First-principles data

Cd1 F6 Th1 (space group Fm-3m, No. 225), on the lattice of CaThF6 by HSE06 -> computed band gap 7.45 eV
Ir1 Mo1 Pt1 W1 (space group Pmmm, No. 47) by r2SCAN+SOC -> computed band gap 0.00 eV
Al3 Ga1 Sb4 (space group P-4m2, No. 115) by r²SCAN -> volume 29.3 Å³ per atom
Nb3VC2Si2 (space group Pm) by r²SCAN -> resistivity at 300 K 33.2 μΩ cm
Mo2B3 (space group Imm2) by PET-OMat-S (machine-learned potential) (remark: without LO-TO splitting) -> highest zone-center phonon frequency 813 cm⁻¹
15R-ZnS (space group R3m), +1.2% uniaxial strain along [11-20] by r²SCAN -> lattice constant a 3.805 Å, lattice constant c 46.70 Å, density 4.111 g/cm³, mean distance to the nearest neighbour 2.335 Å, shortest distance from S to its first shell of neighbours 2.333 Å, longest distance from S to its first shell of neighbours 2.341 Å [experiment: unstrained ZnS (15R, R3m): a = 3.82, c = 46.8 Å (hexagonal axes); unstrained ZnS (phase not stated): density = 4.088 g/cm³ (single crystal, 300 K)]
Ni2ZnSb (space group Fm-3m) by HSE06 -> formation energy -0.22 eV per atom
Al2 Ba1 Te4 (space group I422, No. 97) by r²SCAN -> volume 36.1 Å³ per atom [experiment: Al2 Ba1 Te4 (P4/nbm): volume = 34.77 Å³/atom (diffraction)]
CsScSe2 (space group P-3m1) by PET-OMAD-S (machine-learned potential) -> bulk modulus 40 GPa
Cu3 Ni1 Zr4 (space group P4/mmm, No. 123) by optB86b-vdW -> volume 16.9 Å³ per atom
Cd1 Hg2 Se5 Zn2 (space group R3m, No. 160) by PBEsol -> volume 26.0 Å³ per atom
K5 P2 Rb1 (space group P3m1, No. 156), -0.75% biaxial strain in the (0001) plane by HSE06 -> lattice constant a 5.673 Å, lattice constant c 10.25 Å, density 1.994 g/cm³, mean distance to the nearest neighbour 3.333 Å, shortest distance from K to its first shell of neighbours 3.275 Å, longest distance from K to its first shell of neighbours 3.728 Å
In1 Pt1 Rh2 (space group I4/mmm, No. 139) by LDA -> volume 14.9 Å³ per atom
Au1 La1 S2 (space group Pmma, No. 51) by HSE06 (remark: without LO-TO splitting) -> highest zone-center phonon frequency 345 cm⁻¹
InHBr2 (space group P63/mmc) by rVV10 -> formation energy -0.36 eV per atom
Al1 Ca2 Ga1 Nb2 O10 (space group C2, No. 5) by r2SCAN+D3(BJ) -> mean electronic relative permittivity 4.066, long-wavelength refractive index (mean over directions) 2.016
B2 Mg1 O6 Si1 (space group R-3, No. 148) by TM -> mean electron effective mass 1.32 electron masses
K2NaI2Br (space group Immm) by HSE06 (remark: doubtful: the cell and its end members may not have kept one structure) -> energy of mixing from K2NaI3 and K2NaBr3 in the Immm structure 5.537 meV/atom
Al2 In3 P4 Sb1 (space group R3m, No. 160) by SCAN+rVV10 -> volume 24.8 Å³ per atom
Al1 As2 In6 P5 (space group R3m, No. 160) by PBEsol -> formation energy -0.24 eV per atom
SrLaRu2Sn2 (space group P4mm) by optB88-vdW (remark: doubtful: it includes the strain energy of another functional's geometry) -> formation energy -0.44 eV per atom
Li2 Na1 Rb1 Te2 (space group P4mm, No. 99) by PBEsol+SOC (remark: doubtful) -> hole mass (harmonic mean over directions) 0.663 m_e
Ba2 Fe1 H6 (space group Fm-3m, No. 225) by MS-B86bl -> computed smallest direct gap 1.937 eV
Ru2 Si2 Y1 (space group Fmmm, No. 69) by PBEsol (remark: doubtful: it relaxed to a cell whose proportions differ from the given one's by over 8%) -> volume 16.3 Å³ per atom
Be1 Se1 Te1 Zn1 (space group Pmm2, No. 25), +0.5% uniaxial strain along [001] by HSE06 -> computed band gap 2.33 eV
Li4SrSb2 (space group R-3m) by PBEsol (remark: without LO-TO splitting) -> highest zone-center phonon frequency 391 cm⁻¹
As1 Bi1 Ca1 O6 Sr1 (space group R3, No. 146) by HSE06 -> formation energy -1.94 eV per atom
super-Cmcm InSb, +2.4% uniaxial strain along [100], other dimensions held by r²SCAN -> density of states within about 0.4 eV of the Fermi level 0.396 states/eV per atom, energy relative to the unstrained cell 5.222 meV/atom, uniaxial stress, positive in tension 2.194 GPa
Ba1 F1 Sc1 Si1 (space group P4/nmm, No. 129) by r2SCAN+D3(BJ)-ATM+SOC -> volume 24.8 Å³ per atom
HfPd2Au (space group I4/mmm) by PBEsol (remark: without LO-TO splitting) -> highest zone-center phonon frequency 182 cm⁻¹
Fe1 Pd1 (space group I41/amd, No. 141), +1% biaxial strain in the (001) plane, other dimensions held by OFR2 -> net magnetic moment 1.67 μB per atom [experiment: unstrained Fe1 Pd1 (alloy, Fm-3m): saturation moment per atom = 1.685 μB (magnetic induction)]
Eu2GaAl (space group R3m) by rVV10 -> formation energy -0.28 eV per atom